Computed values

[DFT (r2SCAN)] α-Ti (P63/mmc), +1% biaxial strain in the (10-10) plane: V/N = 17.5 Å³/atom; vs measured: unstrained Ti (P63/mmc): volume 17.66 Å³/atom (diffraction)
[DFT (r2SCAN)] In6NP4As (R3) (remark: doubtful: the gap is so narrow that the bands may be crossed or inverted): computed energy gap = 0.08 eV
[DFT-PBEsol] tetragonal LaRh2Zn2B (P4/mmm, No. 123): intrinsic resistivity at 300 K = 20.2 μΩ-cm
[DFT (r2SCAN)] orthorhombic AgInSTe (I212121, No. 24): computed energy gap = 0.70 eV
[DFT (LDA)] monoclinic Ge4Si3C (Pm, No. 6): computed energy gap = 0.00 eV
[DFT-PBEsol] InAl2GaAsBi3 (Pm): ΔHf = 0.02 eV per atom
[vdW-DF2] rhombohedral CsBiS2 (R3m, No. 160): V/N = 33.4 Å³/atom
[DFT (r2SCAN)] PtCoO2 (R-3m), +2.4% biaxial strain in the (0001) plane, other dimensions held: computed energy gap = 0.00 eV; vs measured: unstrained PtCoO2 (delafossite 3R, R-3m): band gap 0 eV (metallic, no gap)
[PET-OMAD-S+D3(BJ) (machine-learned potential)] orthorhombic ordered CsIn0.5Ga0.5H2 (Amm2, No. 38): compression modulus = 18 GPa
[hybrid DFT (HSE06)] orthorhombic Au2Pt (Immm, No. 71): computed energy gap = 0.00 eV
[DFT (r2SCAN)] hexagonal La2AuZnSi2 (P-6m2, No. 187): D(E) averaged from about 0.2 eV below to about 0.2 eV above EF = 0.754 states/eV per atom, directionally averaged bare plasma frequency = 2.951 eV, unscreened plasma energy in the basal plane = 3.528 eV, ⟨ρλ⟩ (orientational average) = 19.23 10⁻¹⁶ Ω m², in-plane ρ0 × λ (⊥ c) = 13.71 10⁻¹⁶ Ω m², (ρλ)_c = 99.27 10⁻¹⁶ Ω m²
[DFT-PBEsol] Hf5Ni (P4/mmm): V/N = 19.4 Å³/atom
[DFT (r2SCAN)] cubic nickel diantimonide (Fm-3m, No. 225), on the lattice of PtSb2: D(E) averaged from about 0.2 eV below to about 0.2 eV above EF = 0.403 states/eV per atom, Fermi velocity averaged over the Fermi surface = 5.641 10⁵ m/s, maximum atom-resolved spin moment = 0.000 μB
[DFT-PBEsol] trigonal LaAgCdAs2 (P3m1, No. 156): compression modulus = 74 GPa
[r2SCAN+rVV10] SnGeSeTe (P21/m): ΔHf = -0.19 eV per atom
[PET-MAD-S 1.6 (machine-learned potential)] B4PAsSb2 (Pmm2), at 4 GPa (remark: without LO-TO splitting): ω_max(Γ) = 758 1/cm